Compound, Case, lab value, Theory, D(E) averaged from about 0.2 eV below to about 0.2 eV above E_F [states/eV per atom], Mean Fermi velocity ⟨v_F⟩ [10⁵ m/s], Spin polarization P close to the Fermi level [%], Maximum site-projected spin moment [μ_B]
L12 Mn3Ge, +1.2% [001] uniaxial strain, "unstrained Mn3Ge (Pm-3m): ordered moment 0.87 μB (powder, for Mn, saturation magnetisation per Mn)", SCAN+rVV10, 0.746, 1.549, -72.41, 2.337